Simulation summary

α-AuTi3
functional: r2SCAN meta-GGA
volume per atom: 16.7 Å3/atom
experiment: volume = 17.83 Å³/atom (diffraction)